{"formula": "LaZnPO", "sg": "P4/nmm, #129", "observed": "band gap 1.5 eV (approximate)", "xc": "r2SCAN0", "calculated band-gap energy [eV]": 2.39}
{"formula": "ordered Rb0.5K0.5Cl", "sg": "P4/mmm, #123", "case": "uniaxial [100] strain of +1.5%, laterally clamped", "xc": "PW91", "calculated band-gap energy [eV]": 4.95}
{"formula": "Ba3Sn2", "sg": "P43212, #96", "case": "ε_[001] = -1%, uniaxial", "xc": "PBE0@PBE", "remark": "doubtful: the k-points may have missed a band edge, or a crossing of bands", "calculated band-gap energy [eV]": 1.45}
{"formula": "Li6MnCl8", "sg": "Fm-3m, #225", "xc": "HSEsol", "calculated band-gap energy [eV]": 5.38}
{"formula": "Cd2ZnSe3", "sg": "P3m1, #156", "observed": "Cd2ZnSe3 (alloy, P63mc): band gap 1.99 eV (295 K, photoluminescence)", "xc": "DFT-PBE", "calculated band-gap energy [eV]": 0.64}
{"formula": "ordered Ga0.5Al0.5N", "sg": "P3m1, #156", "xc": "DFT-PBEsol", "calculated band-gap energy [eV]": 2.84}
{"formula": "Sc2Sb2SeS2Te3", "case": "sheet", "xc": "DFT-PBE", "calculated band-gap energy [eV]": 0.73}
{"formula": "CdHg5S6", "sg": "P1", "xc": "HSE06@PBE", "calculated band-gap energy [eV]": 2.06}
{"formula": "K3NaS2O8", "sg": "P-3m1", "case": "-1.2% biaxial strain in the (10-10) plane", "xc": "optB88-vdW", "calculated band-gap energy [eV]": 5.52}
{"formula": "ordered In0.5Ga0.25Al0.25P", "sg": "P3m1, #156", "case": "30% unlike-species pairs, P3m1 ordering", "observed": "In0.5Ga0.25Al0.25P (alloy, F-43m): band gap 2.25 eV (disordered alloy, at direct-indirect crossover composition)", "xc": "DFT (LDA)", "calculated band-gap energy [eV]": 0.53}
{"formula": "Ga2S3 (gallium sesquisulfide)", "sg": "R-3c, #167", "case": "in the unit cell of In2S3", "observed": "unstrained Ga2S3 (Cc): band gap 2.8 eV", "xc": "DFT (LDA)", "calculated band-gap energy [eV]": 0.00}
{"formula": "Li7TaO6", "sg": "R3, #146", "xc": "PBE0@PBE", "calculated band-gap energy [eV]": 7.10}
{"formula": "In3NPAs", "sg": "P3m1, #156", "xc": "DFT (r2SCAN)", "calculated band-gap energy [eV]": 0.00}
{"formula": "CuBiSCl2", "sg": "Cmcm, #63", "case": "ε_[100] = +2%, uniaxial", "observed": "unstrained CuBiSCl2 (orthorhombic Cmcm): band gap 1.25 eV (powder, UV-vis-NIR diffuse reflectance)", "xc": "DFT (r2SCAN)", "calculated band-gap energy [eV]": 0.73}
{"formula": "ordered Cd0.5Hg0.5Se", "sg": "P3m1, #156", "case": "-4.5% biaxial strain in (11-20), no Poisson relaxation", "xc": "hybrid DFT (HSE06)", "calculated band-gap energy [eV]": 0.52}
{"formula": "GaSe", "case": "sheet", "xc": "r2SCAN+rVV10", "calculated band-gap energy [eV]": 2.61}